Computed values

At the r²SCAN level, AlO4P (P2) shows a cell volume per atom of 14.2 Å³ per atom. As measured, AlO4P (P3121) has a volume of 12.89 Å³/atom (diffraction).
At the r²SCAN+rVV10 level, O7STi2 (C2) shows a cell volume per atom of 10.9 Å³ per atom.
At the r²SCAN level, Ga2Ir2Th3 (Immm) shows a cell volume per atom of 23.2 Å³ per atom.
According to r²SCAN, Ir2ReRu (P-6m2) has a cell volume per atom of 14.1 Å³ per atom.
According to r²SCAN, BaLa3Y2ScHfO12 (P1) has a cell volume per atom of 14.6 Å³ per atom.
At the HSE06 level, AsY (F-43m) shows a cell volume per atom of 33.6 Å³ per atom. In experiments on AsY (Fm-3m), the volume is 24.21 Å³/atom (diffraction).
According to r²SCAN, GaN2Ti (Pnma) has a cell volume per atom of 11.2 Å³ per atom.
At the r²SCAN level, Li2Cu2O3 (Pnnm) shows a cell volume per atom of 9.6 Å³ per atom.
According to r²SCAN, Al2C (P21/c) has a cell volume per atom of 12.8 Å³ per atom.
At the r²SCAN+U+rVV10 level, CoO6SnY2 (P21/m) shows a cell volume per atom of 12.0 Å³ per atom.
At the r²SCAN level, CrGaNV (P63mc) shows a cell volume per atom of 11.7 Å³ per atom.
According to r²SCAN, F6NaP (Fm-3m) has a cell volume per atom of 14.6 Å³ per atom. Experimentally, it has a volume of 13.79 Å³/atom (diffraction).
According to r²SCAN+rVV10, Au2O4Sn (C2/c) has a cell volume per atom of 13.5 Å³ per atom.
At the r²SCANh level, Cs3NaGe2Si2 (Pnma) shows a cell volume per atom of 37.5 Å³ per atom.
At the r²SCAN level, BaGa3La5 (P4bm) shows a cell volume per atom of 33.9 Å³ per atom.
At the r²SCAN+U level, MnNbO4 (I41md) shows a cell volume per atom of 11.2 Å³ per atom.
According to r²SCAN+rVV10, O4Sn2Zr (C2/m) has a cell volume per atom of 16.4 Å³ per atom.
According to r²SCAN+rVV10, HfPd2Se6Ta (C2/m) has a cell volume per atom of 23.3 Å³ per atom.
According to r²SCAN+rVV10, AlNi4PSe4 (R3m) has a cell volume per atom of 17.4 Å³ per atom.
According to r²SCAN, GdLuO3 (Pnma) has a cell volume per atom of 13.7 Å³ per atom.
At the r²SCAN level, Nb2Cu2Be15 (R-3m) shows a cell volume per atom of 9.2 Å³ per atom.
At the r²SCAN+U level, CaCu3O4 (Pm-3n) shows a cell volume per atom of 10.7 Å³ per atom.
At the r²SCAN level, CdCr2Te2 (P-4m2) shows a cell volume per atom of 28.0 Å³ per atom.
At the r²SCAN+rVV10 level, LaNbSe5V2 (P1) shows a cell volume per atom of 21.3 Å³ per atom.